Calculations on ordered GaP0.4As0.2Sb0.4 (space group #44) with vdW-DF yield an atomic volume of 26.7 Å3/atom.

With DFT-PBEsol, we obtain for VPtGe (space group P21/m) an atomic volume of 14.2 Å3/atom.

With DFT-PBEsol, we obtain for CdIn2HfO6 (space group #187) an atomic volume of 13.8 Å3/atom.

With r²SCAN+SOC, we obtain for MoP2 (molybdenum diphosphide) (space group #12) (-2.4% uniaxial deformation along [001]) an atomic volume of 14.5 Å3/atom.

With PET-MAD-S 1.6 (machine-learned potential), we obtain for TiV3C3 (space group R3m) an atomic volume of 10.2 Å3/atom.

With BEEF-vdW, we obtain for ordered W0.5Mo0.5Te2 (space group #38) an atomic volume of 27.8 Å3/atom.

Calculations on PbGe3C2 (space group P3m1) with DFT-r2SCAN yield an atomic volume of 17.9 Å3/atom.

With DFT-PBEsol, we obtain for CdMnSe2 (space group #8) an atomic volume of 25.8 Å3/atom.

Calculations on CaHfPb2O6 (space group F-43m) with DFT-PBEsol yield an atomic volume of 14.2 Å3/atom.

With MACE-MPA-0 (machine-learned potential), we obtain for A15 Mo3Al (-1% uniaxial deformation along [111]) an atomic volume of 15.3 Å3/atom.

When C22H18O2 (P-1) at ambient pressure is measured, the volume is 9.35 Å³/atom (100 K, diffraction). With r²SCAN+D3(BJ), we obtain for C22H18O2 (space group P-1) (at 2 GPa) an atomic volume of 8.0 Å3/atom.

Calculations on MgPt2Ni (space group #123) (without spin polarization) with DFT-PBEsol yield an atomic volume of 13.9 Å3/atom.